First-principles data

[PBEsol+SOC] VPd5As (P4/mmm): total magnetic moment per atom = 0.26 μ_B/atom
[PET-MAD-S 1.6 (machine-learned potential)] Na5H4F (R-3m), +1% biaxial strain in the (0001) plane, other dimensions held: elastic strain energy = 0.523 meV per atom, average in-plane stress (tensile positive) = 0.621 GPa
[HSE06] R-phase NiTi (P-3), -1% uniaxial strain along [0001] (remark: doubtful: the cell may not be fully relaxed): average volume per atom = 13.3 Å^3/atom [experiment: unstrained NiTi (P-3): volume 13.66 Å³/atom (diffraction)]
[LDA] C2H8N2 (P21/c), at 2 GPa: harmonic average of the effective mass of holes over crystal directions = 0.903 m_0
[PBEsol] CuAuAgIn (F-43m): average volume per atom = 16.5 Å^3/atom
[PET-OMat-S (machine-learned potential)] Cr4Mg (I4/m), on the lattice of Cr4Al: B_0 = 211 GPa
[r2SCAN] PtCo4Ni3 (P3m1): computed VBM–CBM gap = 0.00 eV
[LDA] Zn2TiO4 (I4/mmm): computed lowest direct bandgap = 0.781 eV [experiment: Zn2TiO4 (cubic inverse spinel, Fd-3m): optical gap 3.56 eV (direct Tauc plot, phase assigned within multiphase powder, diffuse reflectance Tauc plot)]